DFT results

## cubic tricesium hexafluoroaluminate, (110) surface plane, 6.5 Å film
DFT-LDA results
remark: doubtful: it includes the strain energy of another functional's geometry
surface energy: 0.33 J/m²

## GaAlN2 (#156), neutral V_Al, 36-atom cell, from the pure elements
GGA-PBEsol results
remark: doubtful: the run may have ended in a false, metastable or unconverged electronic or spin state
formation energy: 9.66 eV

## GeSi5 (#8), P_Si (site 1 of 10), 1 in 30
GGA-PBEsol results
remark: doubtful
substitution energy: 0.05 eV

## γ-CuBr (F-43m)
r2SCAN+D4 results
shear modulus (Hill average): 10.94 GPa
Young's modulus (Hill average): 30.68 GPa
elastic constant C11: 60.02 GPa
elastic constant C12: 48.10 GPa
elastic constant C44: 16.42 GPa
Poisson's ratio (Hill average): 0.402
experiment: C11 43.5 GPa, C12 34.9 GPa, C44 14.7 GPa

## CdZnS2 (#160), (11-20) surface plane, 3.9 Å film
GGA-PBEsol results
mean distance to the nearest neighbour: 2.297 Å
distance between the film's outermost nuclei: 2.548 Å
shortest distance between two atoms: 2.240 Å

## YMnAs2 (#129), (100) surface plane, 7.7 Å film
GGA-PBE results
net magnetic moment: 0.55 μB per atom

## ZnSiBi2 (R3m), (11-20) surface, 4.5 Å film
GGA-PBE results
calculated smallest direct gap: 0.478 eV

## VNbO4 (#113), (100) surface plane, 7.0 Å film
GGA-PBEsol results
density of states within about 0.2 eV of the Fermi level: 0.494 states/eV per atom
spin polarisation near the Fermi level: 87.86 %
largest spin moment on one atom: 0.999 μB

## Ga2NP (#156), (11-20) surface plane, 7.0 Å film
vdW-DF-C09 results
remark: doubtful: it includes the strain energy of another functional's geometry
surface energy: 0.62 J/m²

## ZrTa4C5 (#71), (010) surface plane, 9.0 Å film
GGA-PBE results
surface energy: 1.52 J/m²

## Lu2Pd2Pb (#127)
r²SCAN results
lattice constant a: 7.716 Å
lattice constant c: 3.595 Å
density: 11.95 g/cm³
mean distance to the nearest neighbour: 2.855 Å
shortest distance between two atoms: 2.755 Å
experiment: a = 7.693, c = 3.56 Å (diffraction)

## TaZrTeS3 (#6)
PBE+D3(BJ) results
mean distance from S to its 3 nearest neighbours: 2.514 Å
mean distance from Te to its 3 nearest neighbours: 2.832 Å

## HfPtSi2 (Pmn21), (100) surface, 8.2 Å film
GGA-PBEsol results
density of states within about 0.2 eV of the Fermi level: 0.389 states/eV per atom

## NaCl-type tin antimonide, (001) surface plane, 12.4 Å film
GGA-PBE results
remark: doubtful
density of states within about 0.2 eV of the Fermi level: 0.536 states/eV per atom

## FeCu3 (#123), (110) surface plane, 7.2 Å film
SevenNet-l3i5 (machine-learned potential) results
surface energy: 1.67 J/m²

## Ba2LaTaO6 (#148), neutral V_Ba, 40-atom cell
r²SCAN results
net spin moment of the cell: 2 μB
largest spin moment on one atom: 0.238 μB

## ScHf2C3 (#164)
SevenNet-0 (machine-learned potential) results
lowest optical phonon at the zone centre (negative if imaginary): 101.7 cm⁻¹

## Ti4Al2CN (#164), (10-10) surface plane, 10.4 Å film
GGA-PBEsol results
work function: 3.81 eV

## 3R-zirconium dichloride, ultrathin sheet, 2 layers
HSE06@PBE results
electron affinity: 2.65 eV

## LiCd (#227), (001) surface plane, 11.3 Å film
BLYP results
density of states within about 0.2 eV of the Fermi level: 0.334 states/eV per atom

## TiVO4 (Pmn21), (010) surface, 7.4 Å film
GGA-PBE results
work function: 4.79 eV

## MgZn2O3 (#8), neutral V_Zn (site 2 of 4), 36-atom cell, from the pure elements
MACE-MPA-0+D3(BJ) (machine-learned potential) results
formation energy: 4.37 eV

## AlB2-type vanadium diboride (#191)
GGA-PBEsol results
density: 5.204 g/cm³
mean distance to the nearest neighbour: 1.911 Å
mean distance from V to its 12 nearest neighbours: 2.285 Å
experiment: density 5.1 g/cm³ (hexagonal, X-ray)

## NaMgAs (#129), (101) surface plane, 11.2 Å film
PET-OMAD-S (machine-learned potential) results
surface energy: 0.77 J/m²